Calculated properties

Sc2S3 in Fddd, #70; HSE06 hybrid DFT; calculated lowest direct band-gap energy E_dir 2.038 eV [experimental value: optical gap 2.53 eV (at an unstated temperature, by diffuse reflectance, on a powder)]
Mo4TiS8Se2 in Cm, #8, nanosheet, 1 layer; HSE03 (remark: doubtful: the gap is so narrow that the bands may be crossed or inverted); calculated lowest direct band-gap energy E_dir 0.191 eV
AgSnInSe3 in Cmcm, (110) surface, 11.3 Å film; r2SCAN meta-GGA; calculated lowest direct band-gap energy E_dir 1.001 eV
ZnB2C8N8 in P-3m1, #164; HSE06+D3; calculated lowest direct band-gap energy E_dir 7.571 eV